When KNa2VO4 [I-42m] (at 2.5 GPa) is calculated with vdW-DF3-opt2, the V/N is 14 Å3/atom.
We ran DFT (PBEsol) on AlPS$_2$Te$_2$ [P1] and found that its V/N is 27 Å3/atom.
When LaAgOSe [P4/nmm] is calculated with DD-RSH-CAM+SOC, the calculated E$_g$^dir is 2.466 eV.
When CdZn$_4$Se$_4$Te [R3m] (under 2 GPa pressure) is calculated with DFT (r2SCAN), the lowest zone-centre optic mode frequency (negative when imaginary) is 22.90 cm⁻¹.
When MgZn$_2$WO$_6$ [R3] is calculated with DFT (PBEsol) (remark: without LO-TO splitting), the highest Γ-point phonon frequency is 811 cm⁻¹.
When Sc2ZrO [P63/mmc] is calculated with SevenNet-0 (machine-learned potential) (remark: doubtful: it relaxed to a cell whose proportions differ from the given one's by over 8%), the V/N is 18 Å3/atom.
We ran DFT (PBEsol) on SrCaCdAsSb [Cmc2$_1$] and found that its lowest zone-centre optic mode frequency (negative when imaginary) is 48.90 cm⁻¹.
We ran r2SCAN+D4+SOC on KHF$_2$ [R$\bar{3}$m] and found that its E$_{form}$ is -2.4 eV atom⁻¹. In experiments on KHF2 (tetragonal, I4/mcm), the formation enthalpy is -920.1 kJ/mol, or -2.384 eV/atom (298 K).
When Ba$_2$CaAl [P4mm] (constrained to the Sr$_2$CaAl lattice) is calculated with DFT (PBEsol), the ρ(300 K) is 103 μΩ cm.
When Ba$_2$SrMn$_2$O$_8$ [R$\bar{3}$m] (biaxial ε$_∥$ = +1.5%, (0001) plane) is calculated with PBEsol+U, the largest single-site spin moment (m$_{max}$) is 1.849 μ_B.
We ran SevenNet-0+D3(BJ) (machine-learned potential) on SrCaPd2O6 [Amm2] (remark: doubtful: it relaxed to a cell whose proportions differ from the given one's by over 8%) and found that its V/N is 12 Å3/atom.
We ran HISS on WSTe [R3m] (biaxial ε$_∥$ = +1%, (0001) plane) and found that its calculated E$_g$ is 0.8 eV.
When Li$_2$Ga$_2$S$_3$Se [C2] (applied [001]–[010] shear of +6.75%) is calculated with SevenNet-0 (machine-learned potential), the ΔE vs. the undeformed cell is 6.310 meV atom⁻¹ and the shear stress is 1.403 GPa.
We ran BLYP on TiPdNiAl [F-43m] (remark: doubtful: it includes the strain energy of another functional's geometry) and found that its E$_{form}$ is -0.6 eV atom⁻¹.
When NbRuIrMo [Pmmm] is calculated with DFT (PBEsol), the V/N is 15 Å3/atom.
When LiRh$_2$NiC [P4/mmm] is calculated with PBEsol+SOC, the calculated E$_g$ is 0.0 eV.
We ran r2SCAN+D3(BJ) on ZrSnPtS6 [P3m1] (+1.5% shear strain between [1-100] and [0001]) and found that its ΔE vs. the undeformed cell is 0.175 meV atom⁻¹ and its shear stress is 0.171 GPa.
When ZrW2O8 [P-3m1] is calculated with r2SCAN+D3(BJ), the calculated E$_g$^dir is 4.077 eV. Experiment gives ZrW2O8 (P213) a band gap of 4.0 eV.
When In3GaTe2Se2 [Cm] is calculated with r2SCAN+D3(BJ), the effective mass of electrons is 0.15 m_e.
When MgIn$_2$Se$_4$ [R$\bar{3}$m] is calculated with PET-OMAD-S+D3(BJ) (machine-learned potential), the V/N is 26 Å3/atom.
When Mg$_2$Sc$_3$AlO$_8$ [R$\bar{3}$m] is calculated with DFT (r2SCAN), the highest Γ-point phonon frequency of the simulation cell is 667.5 cm⁻¹ and the ΔH$_{mix}$ relative to MgAl$_2$O$_4$ (Fd$\bar{3}$m) and MgSc$_2$O$_4$ (Fd$\bar{3}$m) is 42.78 meV atom⁻¹.
When Ag$_2$HgSnS$_3$Se [Cm] (-1% axial strain in the [010] direction) is calculated with DFT (r2SCAN), the ΔE vs. the undeformed cell is 0.334 meV atom⁻¹ and the longitudinal stress in uniaxial tension (+) or compression (−) is -0.416 GPa.
We ran DSH on Li$_6$PO$_5$I [F$\bar{4}$3m] and found that its calculated E$_g$^dir is 8.598 eV.
We ran DFT (PBEsol) on BaInGeH [P3m1] (constrained to the SrInGeH lattice) and found that its calculated E$_g$^dir is 0.751 eV.
When Ta4ZrNbW2Co4 [Amm2] (-0.75% biaxial strain in the (001) plane) is calculated with DFT (r2SCAN), the longest Nb–neighbour distance in the first coordination sphere is 3.252 Å and the ε$_⊥$ (normal to the (001) plane) is 0.832 %.
When Sn$_3$SSe$_5$ [P3m1] is calculated with GLLB-SC, the effective mass of electrons is 0.36 m_e.
We ran DFT-LDA on Tl$_2$Na$_2$TiTe$_4$ [C222] and found that its calculated E$_g$ is 1.1 eV.
We ran hybrid DFT (HSE06) on cubic perovskite NaTaO$_3$ and found that its calculated E$_g$ is 3.8 eV. In the lab, NaTaO3 (perovskite) shows a band gap of 4.0 eV (approximate value).
We ran MACE-MPA-0 (machine-learned potential) on Ca$_4$LaB$_3$O$_{10}$ [Cm] (under 2.5 GPa pressure) and found that its V/N is 13 Å3/atom. In experiments on Ca4LaB3O10 (Cm) at ambient pressure, the volume is 13.01 Å³/atom (diffraction).
When Hf2PdAu [Fm-3m] is calculated with TM, the E$_{form}$ is -0.5 eV atom⁻¹.
When WPt2Ni [I4/mmm] is calculated with hybrid DFT (HSE06), the calculated E$_g$ is 0.0 eV.
When LaBiO$_2$Se [P2$_1$/m] (+3% axial strain along [001] at fixed cross-section) is calculated with DFT (r2SCAN), the ε$_s$ is 35.